BaO3Os (space group Pm-3m, No. 221), under 8 GPa pressure / DFT-r2SCAN / cell parameter a 3.965 Å / density 10.00 g cm⁻³ / nearest-neighbor distance averaged over all atoms 2.147 Å / minimum first-shell distance around O 1.983 Å / longest center-to-vertex distance in the O coordination polyhedron 1.983 Å / volume change -3.591 % [observed: BaO3Os (Pm-3m) at ambient pressure: a = 4.026 Å (polycrystal)]
Mo6IrAl (space group Pm-3) / DFT-PBEsol / polycrystalline shear modulus in the Voigt-Reuss-Hill approximation 125.3 GPa / Young's modulus (Voigt–Reuss–Hill average) 325.7 GPa / C11 508.1 GPa / C12 153.7 GPa / C44 99.01 GPa / isotropic Poisson ratio (VRH) 0.300
Li2LaPd2 (space group Fmmm) / DFT-HSE06 / mean density of states in a window of roughly ±0.4 eV centred on E_F 0.343 states/eV per atom / frequency of the highest optical mode at Γ in the computed cell 382.2 cm-1
ZrTe (space group P4/nmm), +2.4% biaxial strain in the (001) plane / rVV10 / energy relative to the unstrained structure 16.62 meV atom⁻¹ / mean in-plane stress (negative in compression) 4.079 GPa